According to MACE-MPA-0+D3(BJ) (machine-learned potential), BaCaZnAs$_{2}$ in Cmc2$_{1}$, No. 36 has a bulk modulus of 52 GPa.
According to r²SCAN, Cs$_{2}$LiMoF$_{6}$ in Fm$\bar{3}$m, No. 225 has a largest spin moment on one atom of 1.995 μB.
According to vdW-DF3-opt2, BaLaTeS in C2/m, No. 12 has an energy of formation of -1.9 eV per atom.
According to PET-OMat-S+D3(BJ) (machine-learned potential), CsBaAs in P4/nmm has a shear modulus (Hill average) of 6.28 GPa, a Young's modulus (Hill average) of 16.77 GPa, an elastic constant C11 of 24.73 GPa, an elastic constant C12 of 18.23 GPa, an elastic constant C13 of 8.79 GPa and an elastic constant C33 of 31.17 GPa.
According to HSE12s, MnP-type nickel monosilicide (under biaxial strain of +3% in the (001) plane) (remark: doubtful: it relaxed to a cell whose proportions differ from the given one's by over 8%) has a volume of 12 Å³ per atom. Experimentally, unstrained NiSi (Pnma) has a volume of 12.10 Å³/atom (diffraction).
According to HSE06, MgCdO2 in R-3m has a calculated band gap of 2.7 eV.
According to PBEsol, ZrTaSi in I4/mmm, No. 139 (remark: doubtful: it relaxed to a cell whose proportions differ from the given one's by over 8%) has a volume of 18 Å³ per atom.
At the HSE06 level, B$_{2}$NP in Pmn2$_{1}$, No. 31 shows a calculated band gap of 1.1 eV.